Crystal & Symmetry & System & expt. & Functional & Remark & Result \\
\hline
orthorhombic CuZn2Si & Pmm2 & - & - & LDA (VWN) & - & calculated band gap 0.0 eV \\
orthorhombic SnSe & Pnma & +0.8% uniaxial strain parallel to [100] & unstrained SnSe (Fm-3m): volume 27.27 Å³/atom (diffraction) & r2SCAN+rVV10 & - & volume 27 Å³ per atom \\
cubic Ta2MoCr & Fm-3m & - & - & LDA & - & density of states within about 0.2 eV of the Fermi level 0.842 states/eV per atom; mean Fermi velocity 5.598 10⁵ m/s \\
cubic Fe7Pd & Im-3m & - & - & PET-OMat-S (machine-learned potential) & - & volume 12 Å³ per atom \\
orthorhombic Cd2SO & Pmc21 & - & - & PBEsol & - & volume 20 Å³ per atom \\
tetragonal Y3Ni2Au & P4/mmm & - & - & PBEsol & - & volume 20 Å³ per atom \\
orthorhombic SiTe & Cmc21 & - & SiTe (amorphous): optical gap 1.24 eV (mobility edge to mobility edge transition, pump-probe reflectivity) & MN12-SX & - & calculated band gap 1.1 eV \\
HfNbN2 & P-3m1 & - & - & r²SCAN & - & volume 11 Å³ per atom \\
hexagonal ordered Mg0.5Zn0.5O & P-6m2 & +1.6% uniaxial strain parallel to [1-100] & - & PBEsol & without LO-TO splitting & highest zone-center phonon 503 cm⁻¹ \\
hexagonal Ru2Ir & P-6m2 & - & - & optB88-vdW & - & volume 14 Å³ per atom \\
wolframite-type GaTaO4 & - & biaxially strained by +1.2% in the (001) plane & - & r²SCAN & - & energy relative to the unstrained cell 3.518 meV/atom; mean in-plane stress, positive in tension 4.337 GPa \\
VIr2Zn & P4/mmm & -1% biaxial strain in the (001) plane & - & PET-OMat-S (machine-learned potential) & - & lowest optical phonon at the zone centre (negative if imaginary) 78.65 cm⁻¹ \\
monoclinic NbVB8 & C2/m & under 3 GPa & - & LDA+SOC & - & calculated band gap 0.0 eV \\
CaYSi2 & Amm2 & - & - & r²SCAN & - & electron-phonon coupling constant λ 0.362; electrons' mean free path at 300 K 5.590 nm \\
chalcopyrite ZnSiP2 & I-42d & - & - & PBEsol & - & lowest optical phonon at the zone centre (negative if imaginary) 101.5 cm⁻¹; mean lattice thermal conductivity at 300 K 26.87 W/(m K); lattice thermal conductivity across the c axis at 300 K 26.21 W/(m K); lattice thermal conductivity along the c axis at 300 K 28.19 W/(m K); mean lattice thermal conductivity at 300 K with a single isotope of each element 27.85 W/(m K) \\
tetragonal ScRh2Ag & P4/mmm & - & - & HSE06 & without LO-TO splitting & highest zone-center phonon 223 cm⁻¹ \\
tetragonal Ag2ZnPbTe4 & I-4 & - & - & PBEsol & - & density of states within about 0.2 eV of the Fermi level 0.226 states/eV per atom \\
rhombohedral KNa2LaI6 & R3 & +1.5% biaxial strain in (0001), no Poisson relaxation & - & r²SCAN & - & mean distance to the nearest neighbour 3.237 Å; shortest distance from Na to its first shell of neighbours 3.214 Å; longest distance from Na to its first shell of neighbours 3.343 Å \\
LaZn3Si & I4mm & on the lattice of LaZn3Al & - & PBEsol & - & density of states within about 0.2 eV of the Fermi level 0.346 states/eV per atom; Drude plasma energy (mean over directions) 4.493 eV; Drude plasma energy (in the basal plane) 4.546 eV; Drude plasma energy (along c) 4.385 eV; resistivity times mean free path, ρλ (mean over directions) 16.88 10⁻¹⁶ Ω m²; resistivity times mean free path, ρλ (in the basal plane) 16.64 10⁻¹⁶ Ω m² \\
rhombohedral Ga4Al3Sb4As3 & R3m & - & - & MACE-MPA-0 (machine-learned potential) & - & formation energy -0.3 eV per atom \\
tetragonal CoSi2 & I4/mcm & under 1.5 GPa & CoSi2 (Fm-3m) at ambient pressure: volume 12.87 Å³/atom (diffraction) & GFN1-xTB (tight binding) & - & volume 13 Å³ per atom \\
trigonal GaAlBAs3 & P3m1 & - & - & SOGGA11 & without LO-TO splitting & highest zone-center phonon 620 cm⁻¹ \\
ZrNbRe2 & P4/mmm & - & - & PBEsol+SOC & - & density of states within about 0.2 eV of the Fermi level 0.603 states/eV per atom; mean Fermi velocity 5.167 10⁵ m/s \\
monoclinic Sc3Br2ClI6 & Cm & - & - & HSE06+D3(BJ) & - & bulk modulus 10 GPa \\
cubic Zr2VMo & Fm-3m & - & - & HSE06 & not the ground state; doubtful & formation energy -0.1 eV per atom \\
Mg2Cd2ZnS5 & I-4m2 & - & - & r2SCAN+rVV10 & doubtful: it includes the strain energy of another functional's geometry & formation energy -1.2 eV per atom \\
SnFe3Ge2 & P6/mmm & -0.5% uniaxial strain along [11-20] & - & PBEsol & - & magnetic moment 0.6 μB per atom \\
monoclinic ordered CaMg2Te1.5S1.5 & C2/m & - & - & r²SCAN & - & mean electronic relative permittivity 5.764; long-wavelength refractive index (mean over directions) 2.401 \\
tetragonal CaAuAl & P4/nmm & - & - & HSE06 & - & lowest optical phonon at the zone centre (negative if imaginary) 64.39 cm⁻¹ \\
Nb & - & -0.75% uniaxial strain parallel to [001] & - & vdW-DF2 & - & resistivity times mean free path, ρλ (in the basal plane) 4.132 10⁻¹⁶ Ω m²; resistivity times mean free path, ρλ (along c) 4.060 10⁻¹⁶ Ω m²; energy relative to the unstrained cell 0.527 meV/atom; uniaxial stress, positive in tension -0.932 GPa \\
ScAl2B2N5 & Imm2 & - & - & r²SCAN & - & lowest optical phonon at the zone centre (negative if imaginary) 65.02 cm⁻¹ \\
ZnNiP & I4/mmm & - & - & LDA & - & density of states within about 0.2 eV of the Fermi level 0.229 states/eV per atom \\